## K5TeCl3 [P-62m]
DFT (LDA) results
cell volume per atom: 42.3 Å^3/atom

## monoclinic PtMoSe2Te2 [Pm]
r²SCAN+rVV10 results
cell volume per atom: 24.0 Å^3/atom

## Hg2SeTe [Pmmm]
DFT-PBE results
cell volume per atom: 26.7 Å^3/atom

## In2GaAlS6 [R3]
SevenNet-l3i5+D3(BJ) (machine-learned potential) results
cell volume per atom: 19.8 Å^3/atom

## ZrSnSi2O8 [Immm]
SevenNet-0 (machine-learned potential) results
cell volume per atom: 10.4 Å^3/atom

## orthorhombic Hg2GeSe4 [Aem2]
PET-OMAD-S (machine-learned potential) results
cell volume per atom: 26.0 Å^3/atom
experiment: Hg2GeSe4 (I-4): volume = 25.93 Å³/atom (diffraction)

## CsCl-type SiRu, -0.8% biaxial strain in the (001) plane
DFT-PBEsol results
cell volume per atom: 12.2 Å^3/atom

## trigonal HfZrVSe6 [P3m1]
DFT-PBEsol results
cell volume per atom: 22.2 Å^3/atom